Computed values

- Mn2O3 (manganese(III) oxide) [R-3, rhombohedral], -1% equibiaxial strain in (0001): r²SCAN mean atomic volume 10 Å^3/atom; vs measured: unstrained Mn2O3 (R-3): volume 9.87 Å³/atom (diffraction)
- CoNi3Cu2 [P3m1, trigonal]: PET-OMat-S (machine-learned potential) mean atomic volume 11 Å^3/atom
- LaInH6 [R-3m]: HSE mean atomic volume 11 Å^3/atom
- Ba2CoPtN [P4/mmm, tetragonal], pressure: 4 GPa: r²SCAN mean atomic volume 22 Å^3/atom
- YGaSnSi [P4/mmm, tetragonal]: HISS+SOC mean atomic volume 21 Å^3/atom
- MnAuF6 [R-3]: LDA mean atomic volume 11 Å^3/atom
- AgCu4NiSn2 [Pm], +2% biaxial strain in the (010) plane: r²SCAN mean atomic volume 15 Å^3/atom
- In3Al3P2As4 [P3m1, trigonal]: HSE mean atomic volume 25 Å^3/atom
- RbN3 (rubidium azide) [R-3m, rhombohedral]: MACE-MPA-0 (machine-learned potential) mean atomic volume 23 Å^3/atom
- MnTiF6 [Fm-3m], -1.5% biaxial strain in the (111) plane: WC mean atomic volume 15 Å^3/atom
- Hg6S2SeTe3 [Pmmm, orthorhombic]: r²SCAN mean atomic volume 25 Å^3/atom
- Y4Au3Zn [P4/mmm, tetragonal], -2% equibiaxial strain in (001): PET-OMAD-S (machine-learned potential) mean atomic volume 22 Å^3/atom
- LiCrTe2 [P-3m1], spins parallel: r²SCAN mean atomic volume 24 Å^3/atom
- Ce2Co2SiGeH2 [P4mm, tetragonal]: GGA-PBEsol mean atomic volume 14 Å^3/atom
- Zn2In2S5 [R3m, rhombohedral], -2.25% equibiaxial strain in (11-20): SevenNet-l3i5+D3(BJ) (machine-learned potential) mean atomic volume 22 Å^3/atom; vs measured: unstrained Zn2In2S5 (R3m): volume 22.00 Å³/atom (diffraction)
- orthorhombic lead(II) oxide: rev-vdW-DF2 mean atomic volume 20 Å^3/atom; vs measured: volume 19.08 Å³/atom (diffraction)
- Sc3RhCo2 [I4/mmm, tetragonal], ordered I4/mmm structure with 56% unlike-atom pairs: GGA-PBEsol mean atomic volume 15 Å^3/atom
- C5FeO5 [C2/c, monoclinic], pressure: 1.5 GPa: rVV10 mean atomic volume 14 Å^3/atom; vs measured: C5FeO5 (C2/c) at ambient pressure: volume 16.01 Å³/atom (diffraction)
- InAs (indium arsenide) [P63/mmc, hexagonal]: HSE12s mean atomic volume 23 Å^3/atom; vs measured: InAs (F-43m): volume 27.79 Å³/atom (diffraction)
- Ca2Cu3PdGe2P2 [C2, monoclinic]: r²SCAN mean atomic volume 17 Å^3/atom
- MnB4 (manganese tetraboride) [Immm, orthorhombic]: GGA-PBEsol mean atomic volume 7 Å^3/atom; vs measured: MnB4 (C2/m): volume 7.33 Å³/atom (diffraction)
- TiVCr2N4 [Pmmm, orthorhombic], pressure: 4 GPa: r²SCAN mean atomic volume 9 Å^3/atom
- Cs4Li2PBi [Amm2, orthorhombic]: LDA mean atomic volume 36 Å^3/atom
- In2ScAl2N5 [I-4m2, tetragonal]: r²SCAN mean atomic volume 13 Å^3/atom